formula & symmetry & system & functional & remark & result & experimental value \\
\hline
ordered Zr0.5Ti0.5O2 & P-4m2, #115 & - & GGA-PBEsol & doubtful & mean electron mass 1.06 electron masses & - \\
LaAlGe & I41md, #109 & - & DFT-LDA & - & density 5.919 g/cm³; mean distance to the nearest neighbour 2.705 Å; lattice constant a 4.278 Å; lattice constant c 14.62 Å; mean distance from the La site to its 12 nearest neighbours 3.255 Å & a = 4.334, c = 14.81 Å (LaPtSi-type tetragonal, single crystal, 250 K, single-crystal x-ray diffraction) \\
In2GaAlO6 & R3 & - & DFT-LDA & - & mean electron mass 0.21 electron masses & - \\
ordered Mg1.5Zn1.5WN4 & Pm, #6 & under biaxial strain of -1.5% in the (001) plane & SevenNet-l3i5 (machine-learned potential) & - & volume 13 Å³ per atom & - \\